Calculated properties

Formula	Symmetry	Case	Functional	Remark	Result	lab value
CdZnSnSb2Se	P3m1, #156	-	r²SCAN+rVV10	-	net magnetic moment μ 0.00 Bohr magnetons per atom	-
AlGeTe	R-3m, #166	-	r²SCAN+rVV10	-	V/N 28.1 Å³ per atom	-
ScAlZrSe5	P-1, #2	-	r²SCAN+rVV10	-	crystallographic density Dx 4.50 g/cc; energy above the lowest-energy combination of other phases 76 meV/atom; cohesive energy 4.88 eV atom⁻¹	-
MnFe6In3GaTiO18	P3	-	r²SCAN+U	-	V/N 10.8 Å³ per atom	-
Co2Zr2TaN5	P-1, #2	-	DFT (r2SCAN)	-	V/N 11.8 Å³ per atom	-
HgF2	Cmce	-	hybrid DFT (HSE06)	-	calculated Eg (direct) 2.78 eV	-
willemite-II Si3N4	-	-	DFT (r2SCAN)	-	V/N 9.6 Å³ per atom	Si3N4 (P63/m): volume 10.39 Å³/atom (150 K, diffraction)
IrVO3	P-31m, #162	-	r²SCAN+U	the magnetic order is undecided	net magnetic moment μ 0.10 Bohr magnetons per atom	-
CrSbSe3	Pnma, #62	-	r²SCAN+rVV10	-	calculated band gap 0.86 eV	band gap 0.7 eV (polycrystal, resistivity against temperature)
MoRh2Cu	P21/m	-	DFT (r2SCAN)	-	V/N 13.6 Å³ per atom	-
Ni6FeO7	R-3, #148	-	a test of r²SCAN+U's magnetic order (no splitting calculated)	not an altermagnet	average altermagnetic spin splitting (HSE06) 0.000 eV	-
ScTiMn3Ge	P6_3mc, #186	j: 1.0, double counting: fixed, bands: pbesol, kelvin: 600	PBEsol+DMFT at 600 K with J = 1 eV and a fixed double counting	-	minimum of the magnetic-ion character at the VBM and at the CBM (DMFT, 0 if gapless or if the gap is set by a wide band) 0.00 %	-
Ge2Sb2Te2Se3	C2/m	-	vdW-DF3-opt2	-	crystallographic density Dx 5.93 g/cc; energy above the lowest-energy combination of other phases 44 meV/atom	-
Tl2Cd3Te4	Ibam, #72	-	hybrid DFT (HSE06)	-	calculated band gap 1.06 eV	-
MgVN2	R-3m, #166	-	DFT (PBEsol)	-	bulk modulus K 224 GPa	-
Ba4TaV3O12	Immm	-	DFT (r2SCAN)	-	V/N 12.8 Å³ per atom	-
Mg2ZnP2	P3m1	-	DFT (r2SCAN)	-	crystallographic density Dx 3.21 g/cc; energy above the lowest-energy combination of other phases 14 meV/atom; cohesive energy 2.98 eV atom⁻¹	-
ZnPdV2O6	P1	-	r²SCAN+U	-	V/N 10.8 Å³ per atom	-
Gd3In5O12	P-3m1, #164	-	DFT (r2SCAN)	-	bulk modulus K 155 GPa	-
LaAu3Zn5	Pnma, #62	-	PET-MAD, harmonic, on a structure that the potential relaxed and DFT didn't	-	wavenumber of the lowest-lying q = 0 optical phonon computed with an ML potential (negative for an unstable mode) 23 cm⁻¹; highest Γ-point phonon frequency without LO-TO splitting (machine-learning potential) 180 cm⁻¹; lowest phonon frequency at cell-doubling wavevectors from a machine-learning potential (negative if imaginary) 15 cm⁻¹; most negative phonon frequency (MLIP, 0 if no imaginary modes) 0 cm⁻¹; maximum phonon frequency (machine-learning potential) 184 cm⁻¹; mean phonon frequency ⟨ω⟩ (MLIP) 107 cm⁻¹	-
NiGeWO6	Pbcn	-	r²SCAN+U	-	site magnetic moment (max.) 1.65 Bohr magnetons; net magnetization 0.00 T; min(E_non-FM) − EFM -6 meV per magnetic atom	-
NiW2O7	C2/m, #12	-	r²SCAN+U+rVV10	-	site magnetic moment (max.) 1.68 Bohr magnetons; net magnetization 0.00 T; min(E_non-FM) − EFM -1 meV per magnetic atom	-
ZnAl2Se4	I4_1/a, #88	-	DFT (r2SCAN)	-	net magnetic moment μ 0.00 Bohr magnetons per atom	-
FeGeS2	Pbcm, #57	-	r²SCAN+rVV10	-	crystallographic density Dx 4.39 g/cc; energy above the lowest-energy combination of other phases 301 meV/atom; cohesive energy 3.92 eV atom⁻¹; DOS at EF 0.52 per eV per atom	-